Computed values

Sr3Cr2O8 (space group #166) by PBE+U -> average volume per atom 14.3 Å³ per atom; vs experimental value: volume 13.89 Å³/atom (diffraction)
K3CdB5O10 (space group P21/c) by revPBE (remark: it relaxed far from the starting structure) -> formation energy per atom -2.14 eV per atom